Computed values

- Zn2HgCd2Se5 (R3m, no. 160), in the Mg2HgZn2Se5 lattice: DFT-r2SCAN calculated band gap 0.7 eV
- SrHgF4 (Cmcm): SOGGA (remark: doubtful: it includes the strain energy of another functional's geometry) formation energy -2.5 eV per atom
- cubic antiperovskite SnCa3O: DFT-r2SCAN volume 22 Å³ per atom; vs observed: volume 22.59 Å³/atom (diffraction)
- MgZr2Pt9 (P4/mmm): DFT-HSE06 calculated band gap 0.0 eV
- MgMn3SeSTe2 (Cm): GW (G0W0 from r2SCAN) calculated band gap 2.0 eV
- FeAlO3 (R-3c, no. 167): DFT-HSE06 magnetic moment 1.0 μB per atom; vs observed: FeAlO3 (orthorhombic, Pna21): saturation moment per atom 0.08 μB (powder, approximate, spontaneous magnetization per Fe)
- In7P3As3Sb (Imm2), +3.38% shear strain between [100] and [001]: DFT-r2SCAN mean distance to the nearest neighbour 2.606 Å, shortest distance from As to its first shell of neighbours 2.624 Å, longest distance from As to its first shell of neighbours 2.658 Å
- CoPd3 (P63/mmc, no. 194), (0001) biaxial strain, ε = +1.5%: DFT-PBEsol density of states within about 0.2 eV of the Fermi level 1.423 states/eV per atom, spin polarisation near the Fermi level -76.75 %, largest spin moment on one atom 2.086 μB, magnetocrystalline anisotropy (positive for an easy axis) 0.152 meV/atom, magnetocrystalline anisotropy per volume (positive for an easy axis) 1.744 MJ/m³, orbital moment of the most magnetic element 0.129 μB; vs observed: Co0.25Pd0.75 (alloy, Fm-3m): magnetic anisotropy constant 0.07 MJ/m³ (perpendicular film anisotropy Ku = MsHk/2, 50 nm sputtered film on MgO seed, nominal composition, approximate); unstrained CoPd3 (phase not stated): ordered moment 2 μB (for Co, neutron diffraction)